Computed values

| Formula | Symmetry | Case | Functional | Remark | Result | experiment |
|---|---|---|---|---|---|---|
| MoIn31Sn16SbTe15 | P1 | - | r2SCAN+rVV10 | - | incompressibility 39 GPa | - |
| La2GeS | R-3m | - | HSE06 | - | theoretical VBM–CBM gap 0.00 eV | - |
| RbSr2GdSn12O16 | P3 | - | r2SCAN | the magnetic order is undecided | maximum magnetic moment on an individual atom 6.87 Bohr magnetons; magnetization 0.14 T; energy by which FM order is favored over the best competing order 0.0 meV per magnetic atom | - |
| Si31C | I-43m | - | r2SCAN | - | magnetic moment 0.00 μB per atom | - |
| KTlGa2S4 | C2/c | - | r2SCAN | - | ρ 4.23 g cm⁻³; energy relative to the most stable decomposition products 1 meV/atom; cohesive energy 3.55 eV per atom | - |
| Mg15Ti16RuO48 | P1 | - | r2SCAN | - | incompressibility 180 GPa | - |
| Li3Cd28VSe32 | P-42m | - | r2SCAN+rVV10 | - | formation energy per atom -0.74 eV per atom | - |
| V2O5 | P1 | - | r2SCAN+rVV10 | - | V/N 11.6 A^3/atom | V2O5 (Pmmn): volume 12.65 Å³/atom (diffraction) |
| bismuth oxide | Pa-3 | NSP calculation | r2SCAN | - | ρ 8.49 g cm⁻³; cohesive energy 3.87 eV per atom | Bi2O3 (monoclinic, P21/c): cohesive energy 3.573 eV per atom (0 K); Bi2O3 (α (bismite), P21/c): density 9.371 g/cm³ (298 K, X-ray density) |
| Sn2Ta2O7 | Fd-3m | - | r2SCAN+rVV10 | - | ρ 7.93 g cm⁻³; energy relative to the most stable decomposition products 136 meV/atom; cohesive energy 6.37 eV per atom | density 8.33 g/cm³ (sukulaite, synthetic) |
| ferroelectric lithium tantalate | R3c | - | r2SCAN | - | formation energy per atom -2.95 eV per atom | formation enthalpy -1416 kJ/mol (rhombohedral, powder, 298 K, oxide melt solution calorimetry with thermochemical cycle) |
| Hf2Ni3Pd3 | P6_3/mmc | - | r2SCAN | - | V/N 14.3 A^3/atom | - |
| FeNiGa6(111) | Pmn2_1 | - | r2SCAN+rVV10 | - | surface energy 1.15 J/m^2 | - |
| NiPtP4 | P21/c | - | r2SCAN+rVV10 | - | magnetic moment 0.00 μB per atom | - |
| Rb2ThTi2O7 | I4/mmm | - | r2SCAN | - | incompressibility 87 GPa | - |
| hexagonal monocalcium aluminate(10-10) | - | - | r2SCAN | - | surface energy 1.65 J/m^2 | - |